First-principles data

CsCl-type cobalt monoaluminide, +2.4% shear deformation between [110] and [001]; DFT-r2SCAN; lowest optical phonon at the zone centre (negative if imaginary): 331.1 cm⁻¹
SnBi4S7 in P-3m1, no. 164, +2.4% strain along the [11-20] axis, no transverse cell relaxation; rVV10; theoretical band gap: 0.5 eV
ordered Zr0.25Ti0.75Se2 in Cm, no. 8; DFT-PBEsol; density: 5.855 g/cm³; mean distance to the nearest neighbour: 2.577 Å; lattice constant a: 10.36 Å; lattice constant b: 7.458 Å; lattice constant c: 7.094 Å; β of the conventional cell: 116.2 °
indium(III) nitride (InN) in F-43m, no. 216; DFT-PBEsol; volume: 16 Å³ per atom; vs observed: InN (P63mc): volume 15.39 Å³/atom (diffraction)
Co2AgAl in P3m1, no. 156, +2% strain along the [1-100] axis, no transverse cell relaxation; AM05; magnetic moment: 0.8 μB per atom
LaNiBi in F-43m, no. 216; AM05; hole mass (harmonic mean over directions): 0.179 m_e; shear modulus (Hill average): 42.60 GPa; Young's modulus (Hill average): 108.3 GPa; elastic constant C11: 178.5 GPa; elastic constant C12: 29.48 GPa
Mo6IrAl in Pm-3, no. 200; r2SCAN+SOC; volume: 15 Å³ per atom
BeCuSn2As4 in I-42m, no. 121; DFT-HSE06; formation energy: -0.1 eV per atom
La2Zn2Sn in Immm, no. 71; PET-OMat-S (machine-learned potential) (remark: without LO-TO splitting); highest zone-center phonon: 169 cm⁻¹
RhCuAl3 in I4mm; DFT-PBEsol; lowest optical phonon at the zone centre (negative if imaginary): 102.2 cm⁻¹
CdZn4Se4Te in R3m, +0.8% biaxial strain in the (11-20) plane; SevenNet-l3i5 (machine-learned potential); volume: 26 Å³ per atom
CdBe4S2Se3 in Imm2, +3% uniaxial strain along [010]; DFT-PBEsol; volume: 18 Å³ per atom